DFT (PBEsol) predicts that tetragonal PbHg4Se5 [#119] has a formation energy of -0.2 eV/atom. MACE-MPA-0 (machine-learned potential) gives NbRh2Al6 [Fmmm] a bulk modulus of 150 GPa. PET-OMAD-S (machine-learned potential) gives orthorhombic CaZrO3 [Pnma] a volume of 13 Å³/atom. Experiment gives it a volume of 12.87 Å³/atom (diffraction). DFT (r2SCAN) predicts that monoclinic AuAsSe [#11] (at 4.5 gigapascals) (remark: doubtful) has a density of states within about 0.2 eV of the Fermi level of 0.352 states/eV per atom. hybrid DFT (HSE06) predicts that orthorhombic ordered Si0.5Ge0.4Sn0.1 [#44] (uniaxial [001] strain of +2.4%, laterally clamped) has a theoretical smallest direct gap of 0.771 eV, an energy relative to the unstrained cell of 5.372 meV/atom and a uniaxial stress, positive in tension of 3.311 GPa. MGGAC gives α-Sr2VO4 a density of states within about 0.2 eV of the Fermi level of 0.280 states/eV per atom, a spin polarisation near the Fermi level of 99.42 % and a largest spin moment on one atom of 1.010 μB. TASK predicts that VS2 [R3m] has a density of states within about 0.2 eV of the Fermi level of 0.825 states/eV per atom. rVV10 predicts that C20H8Cl4N2 [P21/c] (at 1 GPa) has a lowest optical phonon at the zone centre (negative if imaginary) of 30.32 cm⁻¹. mBJ predicts that rhombohedral Cu2TeI6 [#148] has an electron effective mass of 2.29 m_e. DFT (PBEsol) predicts that hexagonal Ru2B3 [#194] (sheared by +2.25% between the [11-20] and [0001] axes) has a density of states within about 0.2 eV of the Fermi level of 0.201 states/eV per atom, an energy relative to the unstrained cell of 3.073 meV/atom and a shear stress of 4.732 GPa. DFT (PBEsol) gives LiIrNiGa [F-43m] (remark: doubtful) a density of 11.20 g/cm³. hybrid DFT (HSE06) gives orthorhombic Sc4SbS3 [#25] a volume of 20 Å³/atom.